Crystal & Symmetry & Case & Theory & Remark & Result & measured \\
\hline
Sr6ZrO8 & Fm-3m & - & r2SCAN+D3(BJ) & - & average high-frequency dielectric constant 3.394; long-wavelength index of refraction (isotropic average) 1.842; refractive index difference ne − no 0.000 & - \\
BaSrZnMoO₆ & F4̄3m & - & DFT (PBEsol) & doubtful & mh* (harmonic average over directions) 0.729 m0 & - \\
K₂PdO₂ & Immm & - & PET-OMAD-S (machine-learned potential) & - & volume per atom 15.9 Å³/atom & - \\
Ca₂LaNbO₆ & R3 & at 8 GPa & CHGNet 0.3.0 (machine-learned potential) & - & volume per atom 13.8 Å³/atom & - \\
CaGe₂Ir₂ & I4/mmm & - & hybrid DFT (HSE06) & - & electronic density of states near the Fermi level (within about 0.2 eV) 0.474 states/eV per atom & - \\
Ca2SnSe2S2 & Pbam & - & DFT (r2SCAN) & doubtful & mh* (harmonic average over directions) 0.574 m0 & - \\
ZrPt₂S₃Se₃ & P3m1 & - & vdW-DF3-opt2 & - & formation enthalpy -0.75 eV per atom & - \\
ordered Ga₀.₅Al₀.₅Sb & R3m & at 1 GPa & hybrid DFT (HSE06) & - & computed direct band gap 1.063 eV & - \\
SnHfGe₂O₇ & C2 & - & optPBE-vdW & doubtful & me* 2.01 m0 & - \\
Sn₂SiGe₄C & Cm & - & hybrid DFT (HSE06) & doubtful: it includes the strain energy of another functional's geometry & formation enthalpy 0.38 eV per atom & - \\
InAl₂NAs₂ & Immm & - & DFT (r2SCAN) & doubtful: it relaxed to a cell whose proportions differ from the given one's by over 8% & formation enthalpy -0.14 eV per atom & - \\
MgSb₂ & Immm & - & DFT-LDA & - & electronic density of states near the Fermi level (within about 0.2 eV) 0.389 states/eV per atom & - \\
Y2CuAg & Amm2 & - & PET-OMat-S (machine-learned potential) & - & volume per atom 23.3 Å³/atom & - \\
rhombohedral BiFeO₃ & - & uniaxial strain ∥ [0001]: -1% & hybrid DFT (HSE06) & - & volume per atom 12.5 Å³/atom & unstrained BiFeO3 (R3c): volume = 12.40 Å³/atom (10 K, diffraction) \\
YRu₂P₂ & I4/mmm & - & PET-OMat-S (machine-learned potential) & - & volume per atom 15.7 Å³/atom & - \\
Cs₃SbTe₃ & R3m & - & evGW0@PBEsol & - & computed Eg 2.43 eV & - \\
SrGdO4 & Cm & - & DFT (r2SCAN) & - & G_Hill 22.22 GPa; isotropic Young's modulus in the Voigt–Reuss–Hill (VRH) scheme 60.62 GPa; maximum local spin moment 6.877 μ_B; νH 0.364; longitudinal sound velocity vl (polycrystalline) 4.323 km/s; speed of sound (shear waves, polycrystal) 2.000 km/s & - \\
CsAgSnCl₆ & P312 & - & DFT (r2SCAN) & - & lowest optical phonon frequency at Γ (imaginary shown as negative) 20.10 cm^-1; average high-frequency dielectric constant 2.610; long-wavelength index of refraction (isotropic average) 1.616 & - \\
SrPdO₃ & C2/m & biaxially strained by +2% in the (010) plane & SOGGA11 & - & average high-frequency dielectric constant 5.319; long-wavelength index of refraction (isotropic average) 2.306 & - \\
MgZr₂C & R3̄m & - & DFT (PBEsol) & - & volume per atom 18.4 Å³/atom & - \\
Al₄N₃P & P3m1 & at 6 GPa & hybrid DFT (HSE06) & - & electronic density of states near the Fermi level (within about 0.2 eV) 0.017 states/eV per atom & - \\
WPt₃Zn₂ & P4/mmm & - & DFT (PBEsol) & without LO-TO splitting & ω_max(Γ) 209 cm^-1 & - \\
K₂TeO₃ & Cc & - & DFT (PBEsol) & - & density 3.599 g/cc; mean nearest-neighbour (NN) spacing 2.157 Å; length of lattice vector a 6.287 Å; cell length b 11.70 Å; c lattice constant 6.604 Å; ∠(a, c) of the conventional cell 105.4 degrees & - \\
AgCu₂Ti & I4̄m2 & - & DFT (PBEsol) & - & C13 136.5 GPa; C33 173.5 GPa; C44 83.58 GPa; Drude ħω_p (rms average over x, y and z) 3.869 eV; in-plane Drude plasma frequency 4.304 eV; Drude ħω_p (c-axis component) 2.805 eV & - \\
Cu4Co4Pt2MnNi & I4/mmm & - & DFT (PBEsol) & - & electronic density of states near the Fermi level (within about 0.4 eV) 0.952 states/eV per atom; spin polarisation in the vicinity of the Fermi level -59.30 %; G_Hill 92.13 GPa; isotropic Young's modulus in the Voigt–Reuss–Hill (VRH) scheme 239.8 GPa; maximum phonon frequency at Γ (simulation cell) 271.7 cm^-1; maximum local spin moment 3.502 μ_B & - \\
CdHg3Zn2Se6 & Cm & - & DFT (PBEsol) & - & volume per atom 26.5 Å³/atom & - \\
Sc₃CuIn₂ & P4/mmm & - & hybrid DFT (HSE06) & - & net magnetization 0.06 μB per atom & - \\
In2As & P63/mmc & - & LDA (VWN) & doubtful & electronic density of states near the Fermi level (within about 0.2 eV) 0.362 states/eV per atom & - \\
BaGeTe₂ & R3̄m & - & WC & - & mh* (harmonic average over directions) 0.430 m0 & - \\
ordered InAs₀.₈Sb₀.₂ & R3m & lattice fixed to that of In₅P₄Sb & DFT (r2SCAN) & - & lowest optical phonon frequency at Γ (imaginary shown as negative) 24.25 cm^-1 & - \\
cubic BaFeO₃ & - & biaxially strained by +2.4% in the (111) plane & DFT-LDA & - & net magnetization 0.69 μB per atom & unstrained BaFeO3 (cubic perovskite, Pm-3m): saturation moment per atom = 0.7 μB (powder, in a saturating field, magnetisation) \\
Cu3Te2 & P-3m1 & - & hybrid DFT (HSE06) & - & formation enthalpy -0.09 eV per atom & - \\